Simulation summary

Within HSE, hexagonal Hf5Al4 in #193 is found to have a mean atomic volume of 19.3 A^3/atom. Within GGA-PBEsol, tetragonal FeIr2Zn in #123 (+1% isotropic strain within the (001) plane) is found to have a mean atomic volume of 13.2 A^3/atom. Within SevenNet-l3i5 (machine-learned potential), NbCrIr6 in P4/mmm is found to have a mean atomic volume of 14.5 A^3/atom. Within Stillinger-Weber (force field), 8H-ZnS in P63mc (+1.2% biaxial strain in the (11-20) plane) is found to have a mean atomic volume of 20.0 A^3/atom. Experimentally, unstrained ZnS (8-layer polytype, P63mc) has a volume of 19.71 Å³/atom (diffraction). Within GGA-PBEsol, rhombohedral double perovskite Ba2BiTaO6 is found to have a mean atomic volume of 15.5 A^3/atom. Y2Pt4PbGa in P-3m1 was studied in OFR2, where its mean atomic volume equals 19.6 A^3/atom. trigonal MoRu6Co3 in #156 (+1% isotropic strain within the (10-10) plane) was studied in SevenNet-l3i5 (machine-learned potential), where its mean atomic volume equals 13.5 A^3/atom. orthorhombic MnGe2SeTe2 in #71 was studied in r²SCAN (remark: not the ground state), where its mean atomic volume equals 24.6 A^3/atom. Within PET-MAD-S 1.6+D3(BJ) (machine-learned potential), AuIn2AsS2 in I-4m2 is found to have a mean atomic volume of 25.1 A^3/atom. Within rev-vdW-DF2, triclinic As2S3 in #2 is found to have a mean atomic volume of 24.3 A^3/atom. In the lab, it shows a volume of 24.42 Å³/atom (diffraction). trigonal Pb2Mg2SSe3 in #156 was studied in GGA-PBEsol, where its mean atomic volume equals 30.3 A^3/atom. Within rVV10, triclinic C10H14O4Pt in #2 (at 3 GPa) is found to have a mean atomic volume of 8.0 A^3/atom. In experiments on C10H14O4Pt (P-1) at ambient pressure, the volume is 9.54 Å³/atom (200 K, diffraction). Within PET-OMAD-S+D3(BJ) (machine-learned potential), tetragonal TaP in #109 (-2% [001] uniaxial strain) is found to have a mean atomic volume of 14.8 A^3/atom. Within GGA-PBEsol, monoclinic KNaNpCl6 in #8 is found to have a mean atomic volume of 29.5 A^3/atom. C28H14O6 in P21/c (at 2 GPa) was studied in PET-OMAD-S+D3(BJ) (machine-learned potential), where its mean atomic volume equals 8.6 A^3/atom. When C28H14O6 (P21/c) at ambient pressure is measured, the volume is 10.24 Å³/atom (diffraction). trigonal GaAs5Se6Te3 in #156 was studied in HSE06+D3, where its mean atomic volume equals 24.2 A^3/atom. Within vdW-DF2, cubic Cs2NaFeBr6 in #225 (remark: not the ground state) is found to have a mean atomic volume of 34.8 A^3/atom. bcc Ag was studied in GFN1-xTB (tight binding), where its mean atomic volume equals 19.0 A^3/atom. Measurements on Ag (Fm-3m) find a volume of 16.87 Å³/atom (diffraction). Within PET-OMat-S (machine-learned potential), tetragonal LaIr2GeSi in #107 is found to have a mean atomic volume of 18.4 A^3/atom. Within GGA-PBEsol, tetragonal ordered Ge0.875Si0.125 in #115 (+2% [100] uniaxial strain) is found to have a mean atomic volume of 22.8 A^3/atom. RbCu4Bi3 in P4/mmm was studied in GGA-PBEsol, where its mean atomic volume equals 23.0 A^3/atom. beta-HgS (-0.75% isotropic strain within the (001) plane) was studied in Stillinger-Weber (force field), where its mean atomic volume equals 25.0 A^3/atom. In experiments on unstrained HgS (F-43m), the volume is 25.05 Å³/atom (diffraction). alpha-TeO2 in P41212 (+1% uniaxial strain along [001]) was studied in LDA, where its mean atomic volume equals 13.8 A^3/atom. Measurements on unstrained TeO2 (P41212) find a volume of 14.66 Å³/atom (diffraction). Within GGA-PBEsol, Pb4Sn3S7 in Imm2 (-3% uniaxial strain along [100]) is found to have a mean atomic volume of 24.6 A^3/atom. Within r2SCAN+SOC, WPd3Cu2 in P4/mmm (+2% biaxial strain in the (001) plane) is found to have a mean atomic volume of 14.0 A^3/atom. V6Ga2C in I4/mmm (-1.5% biaxial strain in the (100) plane) was studied in PET-MAD-S 1.6 (machine-learned potential), where its mean atomic volume equals 12.7 A^3/atom. Within PET-OMat-S (machine-learned potential), monoclinic CaPb3Ge2O8 in #5 (-1% [010] uniaxial strain) is found to have a mean atomic volume of 16.1 A^3/atom. rhombohedral Hf2Si6C7Ge in #160 was studied in r²SCAN, where its mean atomic volume equals 12.7 A^3/atom. rhombohedral TaWS2Se2 in #160 was studied in r2SCAN+D3(BJ), where its mean atomic volume equals 19.8 A^3/atom. Hf3Si5Ge in C2 was studied in PET-MAD-S 1.6 (machine-learned potential), where its mean atomic volume equals 16.3 A^3/atom. Y2ZrIr3 in P4/mmm was studied in LAK, where its mean atomic volume equals 20.0 A^3/atom. Within GGA-PBEsol, cubic HgSnBi2 in #225 (at 1.5 GPa) is found to have a mean atomic volume of 27.0 A^3/atom.